First-principles data

[r²SCAN+U] Fe₃TiO₆ [P1, No. 1]: atomic volume = 10.6 A^3/atom
[r²SCAN+rVV10] Tl3Hg2Sc2F11 [Cmmm], no spin: density ρ = 6.56 g/cm³, cohesive energy = 4.30 eV per atom
[PBE] PbAl2O4 [Ama2]: density ρ = 5.22 g/cm³, cohesive energy = 5.65 eV per atom [measured: PbAl2O4 (P21): density = 5640 kg/m³]
[r2SCAN] YTa4Fe8 [P6/mmm]: density ρ = 11.03 g/cm³, energy relative to the most stable decomposition products = 28 meV/atom, cohesive energy = 5.68 eV per atom, density of states at the Fermi energy = 0.62 per eV per atom
[r2SCAN] K₂HgPdF₆ [R3̄, No. 148]: density ρ = 5.07 g/cm³, cohesive energy = 3.28 eV per atom
[PBE] K₃Fe₂O₃(PO₄) [P1, No. 1]: E_f = -1.86 eV per atom
[PBE] Sb2O3 [C2/m]: density ρ = 4.60 g/cm³, energy relative to the most stable decomposition products = 19 meV/atom, cohesive energy = 4.22 eV per atom [measured: Sb2O3 (phase not stated): density = 5.76 g/cm³ (one of two listed values), cohesive energy = 4.14 eV per atom (heats of formation)]
[r²SCAN+rVV10] ordered Na₀.₆Li₁.₄S [Cm, No. 8]: density ρ = 1.85 g/cm³, energy relative to the most stable decomposition products = 21 meV/atom, cohesive energy = 3.44 eV per atom
[r2SCAN] KY₂Ti₂O₅S₂ [P4/mmm, No. 123]: density ρ = 3.71 g/cm³, energy relative to the most stable decomposition products = 47 meV/atom, cohesive energy = 6.24 eV per atom, density of states at the Fermi energy = 0.21 per eV per atom
[r2SCAN] AgP₄Br [P2₁, No. 4]: atomic volume = 23.1 A^3/atom
[PBE] CrSbS₃ [Pnma, No. 62]: net magnetization = 0.00 μB per atom
[r²SCAN+rVV10] KNbCl₆ [R3, No. 146]: E_f = -1.78 eV per atom
[r²SCAN+rVV10] NdZrAs [P4/nmm, No. 129] (remark: 4f moments left out): net magnetization = 0.17 μB per atom
[r²SCAN+rVV10] RbAlF₄ [Cmcm, No. 63]: atomic volume = 14.6 A^3/atom [measured: RbAlF4 (P4/mbm): volume = 13.75 Å³/atom (diffraction)]
[r²SCAN+rVV10] AgHg₄O₄F [C2/c, No. 15]: E_f = -0.59 eV per atom
[HSE06, on r²SCAN+rVV10's cells] Ba₃GaS₄Cl [Pnma, No. 62]: pressure derivative of the energy gap calculated with HSE06 = -1.0 meV per GPa, volume deformation potential a_V of the HSE06 gap = 0.05 eV